First-principles data

## cubic cadmium(II) selenide (F-43m, cubic), ε$_{biax}$ = +2% in the (001) plane
PBE results
mean atomic volume: 30.1 Å³ per atom
observed: unstrained CdSe (P63mc): volume 28.05 Å³/atom (diffraction)

## zirconium(IV) silicate (ZrSiO$_{4}$) (C2, monoclinic)
PBE results
mean atomic volume: 23.7 Å³ per atom
observed: ZrSiO4 (I41/amd): volume 10.90 Å³/atom (diffraction)

## RhCo (P3m1)
PET-OMat-S (machine-learned potential) results
remark: not the ground state
mean atomic volume: 12.7 Å³ per atom

## beta-zinc metaphosphate, -1% [100] uniaxial strain
PBEsol results
mean atomic volume: 13.4 Å³ per atom
observed: unstrained ZnP2O6 (Cc): volume 13.17 Å³/atom (293 K, diffraction)

## niobia (Nb$_{2}$O$_{5}$) (Pmmn, orthorhombic)
PBEsol results
mean atomic volume: 13.9 Å³ per atom
observed: Nb2O5 (C2/c): volume 11.91 Å³/atom (diffraction)

## Cd$_{3}$ZnS$_{2}$Se$_{2}$ (Cm, monoclinic)
r2SCAN results
mean atomic volume: 25.6 Å³ per atom

## SnSi$_{3}$C$_{2}$Ge$_{2}$ (Cm, monoclinic), ε$_{biax}$ = +0.5% in the (001) plane
PBE results
mean atomic volume: 17.0 Å³ per atom

## Mo4S7Se (Cm)
PBE+D3(BJ) results
mean atomic volume: 17.6 Å³ per atom

## Ga$_{4}$SbAs$_{3}$ (P-43m, cubic)
PBEsol results
mean atomic volume: 24.1 Å³ per atom

## LaLuAl2O6 (Pmma), -1.2% biaxial strain in the (010) plane
PBE results
mean atomic volume: 10.5 Å³ per atom

## Rb$_{2}$O$_{6}$BrCl (Cm, monoclinic)
PBE results
mean atomic volume: 18.4 Å³ per atom

## Ni$_{3}$Ag$_{3}$Al$_{2}$ (R3m, rhombohedral), at a pressure of 20 GPa
PBEsol results
mean atomic volume: 12.3 Å³ per atom

## In$_{3}$B$_{2}$P$_{2}$As$_{3}$ (R3m, rhombohedral)
MACE-MPA-0 (machine-learned potential) results
mean atomic volume: 22.0 Å³ per atom

## WTiO$_{4}$ (Cmmm, orthorhombic), +3% [001] uniaxial strain
PBE results
mean atomic volume: 11.2 Å³ per atom

## Fe$_{5}$B$_{2}$Si (I4/mcm, tetragonal), +0.75% [001] uniaxial strain
PBE results
mean atomic volume: 9.9 Å³ per atom

## HfTiN$_{2}$ (P4/mmm, tetragonal), +1.6% [110] uniaxial strain
PBE results
mean atomic volume: 11.0 Å³ per atom

## Pt3Ni2Ge2Si3 (Cmmm), at 8 GPa
PBE+D3(BJ) results
mean atomic volume: 13.8 Å³ per atom

## InSbNi$_{2}$O$_{6}$ (R3, rhombohedral), ε$_{biax}$ = -1% in the (0001) plane
PBEsol results
mean atomic volume: 10.8 Å³ per atom

## HfZr$_{3}$O$_{8}$ (I-42m, tetragonal)
CHGNet 0.3.0 (machine-learned potential) results
mean atomic volume: 11.6 Å³ per atom

## In$_{2}$CdF$_{4}$ (I4/mmm, tetragonal)
CHGNet 0.3.0 (machine-learned potential) results
mean atomic volume: 19.3 Å³ per atom

## In$_{4}$Te$_{2}$SeS (P3m1, trigonal), 0% unlike-species pairs, P3m1 ordering
PET-OMAD-S+D3(BJ) (machine-learned potential) results
mean atomic volume: 29.2 Å³ per atom

## TiTaAl6 (P4/mmm), -1% biaxial strain in the (001) plane
PET-MAD-S 1.6 (machine-learned potential) results
mean atomic volume: 15.4 Å³ per atom

## Pb$_{5}$SnS$_{4}$Se$_{2}$ (C2/m, monoclinic)
SevenNet-l3i5 (machine-learned potential) results
mean atomic volume: 27.7 Å³ per atom

## TbNiBi$_{2}$ (P6/mmm, hexagonal)
PBE results
mean atomic volume: 25.4 Å³ per atom

## TaSiC$_{2}$ (P3m1, trigonal)
r2SCAN results
mean atomic volume: 12.3 Å³ per atom

## AlInMnNi (P4/mmm, tetragonal), ε$_{biax}$ = +3% in the (001) plane
LDA results
mean atomic volume: 13.6 Å³ per atom

## Sc$_{2}$InN$_{3}$ (I4/mmm, tetragonal)
LDA results
mean atomic volume: 11.4 Å³ per atom

## ZnB4In (Pmmm)
PBEsol results
mean atomic volume: 10.0 Å³ per atom

## B32 LiIn
optB86b-vdW results
mean atomic volume: 20.1 Å³ per atom
observed: volume 19.53 Å³/atom (diffraction)

## LuScB$_{2}$S$_{6}$ (R-3, rhombohedral)
revTPSS results
remark: doubtful: the result may have an error that comes from the set-up or the analysis
mean atomic volume: 19.4 Å³ per atom

## Ti$_{4}$In$_{2}$NO (P-3m1, trigonal)
PBEsol results
mean atomic volume: 14.0 Å³ per atom

## In2Ga (Fmmm), Fmmm order
SevenNet-0 (machine-learned potential) results
mean atomic volume: 25.0 Å³ per atom